monoclinic GaTe in C2/m | HSE | calculated E_g: 1.68 eV [lab value: band gap 1.66 eV (monoclinic layered, photoluminescence)]
Ca3Pd2 in R-3 | r²SCAN | calculated E_g: 0.00 eV
KSiHS in C2/m | r²SCAN+rVV10 | calculated E_g: 1.47 eV
CsLaSe2 in R-3m | HSE | calculated E_g: 2.90 eV
Li2PtCl6 in R-3 | HSE06+D3 | calculated E_g: 3.57 eV
palmierite-type Ba3(PO4)2 | r²SCAN | calculated E_g: 5.93 eV
ThTe3 in P21/m | HSE | calculated E_g: 1.00 eV
Ca2Sc2Ru3H2 in I4/mmm | r²SCAN | calculated E_g: 0.00 eV
ZnBe2O3 in Imm2 | HSE | calculated E_g: 5.17 eV
BiAl3O6 in P-3 | HSE | calculated E_g: 4.22 eV
cubic NaClO3 | r²SCAN | calculated E_g: 6.23 eV
Cs2Mg(CO3)2 in R-3m | HSE06+D3 | calculated E_g: 6.01 eV
LuSI in R-3m | HSE | calculated E_g: 3.26 eV
Pt3Ga2Al2 in R-3m | r²SCAN | calculated E_g: 0.00 eV
Na2HfCl6 in R-3 | r²SCAN+rVV10 | calculated E_g: 4.59 eV
Bi2ScO4Cl in P4/mmm | HSE | calculated E_g: 2.66 eV
In2AlTeI3 in P21 | r²SCAN+rVV10 | calculated E_g: 1.52 eV
half-Heusler HfRhSb | HSE | calculated E_g: 1.49 eV
Ag2HgO2 in P4_32_12 | HSE | calculated E_g: 1.39 eV
Cs5TeCl4 in I4/m | HSE | calculated E_g: 1.83 eV
ScPt2Sn in P6_3/mmc | r²SCAN | calculated E_g: 0.00 eV
epsilon-Bi2O3 | r²SCAN | calculated E_g: 2.70 eV [lab value: Bi2O3 (β): band gap 2.75 eV (powder, particles about 150 nm)]
Bi(IO3)2Cl in C2 | vdW-DF3-opt2 | calculated E_g: 2.74 eV
HfNF in Pmmn | HSE | calculated E_g: 3.46 eV